- orthorhombic KVO3 [Pbcm]: PBE+U electronic part of the relative permittivity (εel) 3.14
- zinc-blende AlP: PBE0 electronic part of the relative permittivity (εel) 7.11; vs experimental value: electronic permittivity = 7.5 (zinc-blende)
- monoclinic Bi4O3(BO3)2 [P21/c]: r2SCAN0 electronic part of the relative permittivity (εel) 4.48
- LiF: r2SCANh electronic part of the relative permittivity (εel) 1.97; vs experimental value: electronic permittivity = 1.9 (from n squared)
- chalcopyrite ZnSnAs2 [I-42d], after r2SCAN+rVV10 structural relaxation: r2SCAN with spin-orbit coupling (remark: by independent particles and with the shift to HSE06's gap) electronic part of the relative permittivity (εel) 12.6; vs experimental value: electronic permittivity = 13 (in the basal plane)
- rock-salt KCl [Fm-3m]: HSE06+D3 electronic part of the relative permittivity (εel) 2.26; vs experimental value: electronic permittivity = 2.13 (NaCl structure, square of refractive index)
- β-GaS: RPBE (remark: it relaxed far from the starting structure) electronic part of the relative permittivity (εel) 4.77; vs experimental value: electronic permittivity = 7.2 (in the basal plane, at 295 K, by far-infrared transmission, on a single crystal)
- Zn2Te3O8 [C2/c]: DFT-PBEsol electronic part of the relative permittivity (εel) 4.55
- tetragonal LiGdF4 [I41/a]: PBE+D3 electronic part of the relative permittivity (εel) 2.44
- orthorhombic ErFeO3 [Pnma]: revPBE+D3 electronic part of the relative permittivity (εel) 11.4
- scheelite-type NaIO4 [I41/a]: DFT-HSE06 electronic part of the relative permittivity (εel) 2.72
- Na2MoO4 [Fd-3m]: BLYP electronic part of the relative permittivity (εel) 2.82
- spinel CoCr2O4 [Fd-3m], structure from r2SCAN with a Hubbard U correction: DFT-PBEsol (remark: on the structure from r²SCAN+U) electronic part of the relative permittivity (εel) 15.9
- α-Li3BO3: PBE+D3 electronic part of the relative permittivity (εel) 2.66
- tetragonal PbO [P4/nmm]: HSEsol electronic part of the relative permittivity (εel) 5.49
- Ruddlesden-Popper Sr2TiO4: BLYP electronic part of the relative permittivity (εel) 4.90; vs experimental value: electronic permittivity = 4.5 (powder, infrared reflectivity fit)